Simulation summary

At the PBE level, NaBaP₃O₉ (space group P2₁2₁2₁, #19) shows an E_f of -2.42 eV atom⁻¹.

When SrSiO3 (C2/c) is measured, the formation enthalpy is -1633 kJ/mol (298 K, Kubaschewski's thermochemical tables). According to MACE-MPA-0 (a learned potential that was trained on PBE), at its own relaxed structure and not DFT's, alpha-strontium metasilicate has an E_f of -2.98 eV atom⁻¹.

According to BEEF-vdW, with its ensemble's spread, YFe₃ (space group R3̄m, #166) has an E_f of -0.08 eV atom⁻¹.

At the HSEsol level, titanium oxybromide (space group Pmmn, #59) shows an E_f of -2.46 eV atom⁻¹.

As measured, VCl3 (R-3) has a formation enthalpy of -134 kcal/mol (BiI3 type, 298 K). At the HSE06 level, VCl3 (space group R-3) shows an E_f of -1.70 eV atom⁻¹.

In the lab, CuInS2 (I-42d) shows a formation enthalpy of -221.7 kJ/mol. At the vdW-DF2 level, chalcopyrite copper indium sulfide shows an E_f of -0.57 eV atom⁻¹.

In experiments on TiAg (P4/nmm), the formation enthalpy is -3.199 kJ/mol (powder, direct synthesis calorimetry). At the PBE level, B11 TiAg (space group P4/nmm, #129) shows an E_f of -0.07 eV atom⁻¹.

As measured, CoCl2 (R-3m) has a formation enthalpy of -77.8 kcal/mol (298 K). According to optB86b-vdW, CdCl2-type cobalt chloride (space group R3̄m, #166) has an E_f of -0.74 eV atom⁻¹.